How well do first-principles methods describe C7H7ClCoN2O4 (C2/c)?

Volume
- lab: 10.48 Å³/atom (295 K, diffraction)
- calculated, r²SCAN+rVV10: 10.09 Å³/atom